| Crystal | Symmetry | Method | Enthalpy of formation [eV/atom] | experimental value |
|---|---|---|---|---|
| Y<sub>4</sub>Co<sub>2</sub>Sn<sub>5</sub> | C2/m, No. 12 | MACE-MPA-0 (machine-learned potential) | -0.61 | - |
| Ni<sub>3</sub>Sn<sub>4</sub> | P-3m1, No. 164 | RPA@r2SCAN | -0.11 | Ni3Sn4 (C2/m): formation enthalpy -177.3 kJ/mol |